DFT results

PBE gives SnHfN2 in Ima2, no. 46 (using the SnGeN2 cell parameters) a theoretical lowest direct bandgap of 0.790 eV.
r²SCAN gives HfSTe in P6_3mc, no. 186 (remark: doubtful: it includes the strain energy of another functional's geometry) an E_form of -1.19 eV per atom.
PET-MAD-S 1.6+D3(BJ) (machine-learned potential) predicts that Al2O3 in R3m, no. 160 (+2.4% uniaxial strain parallel to [0001]) has an average volume per atom of 9.1 A^3/atom. Measurements on unstrained Al2O3 (R-3c) find a volume of 8.47 Å³/atom (diffraction).
WC predicts that W3Pt in Pm-3m, no. 221 has a theoretical E_g of 0.00 eV.
MACE-MPA-0 (machine-learned potential) gives MnFeNi6 in P4/mmm, no. 123 a bulk modulus K of 197 GPa.
PET-OMAD-S (machine-learned potential) predicts that TlGaSeTe in P4mm, no. 99 (at p = 2 GPa) has an average volume per atom of 23.7 A^3/atom.
LDA+SOC predicts that PtCu3 in Pm-3m (remark: doubtful) has a DOS at the Fermi level of 0.474 states/eV per atom and a mean carrier speed at the Fermi energy of 5.450 10⁵ m/s.
PBE predicts that BaMnPSb in I4/mmm, no. 139 (remark: doubtful) has a density of states within about 0.2 eV of the Fermi energy of 0.298 states/eV per atom.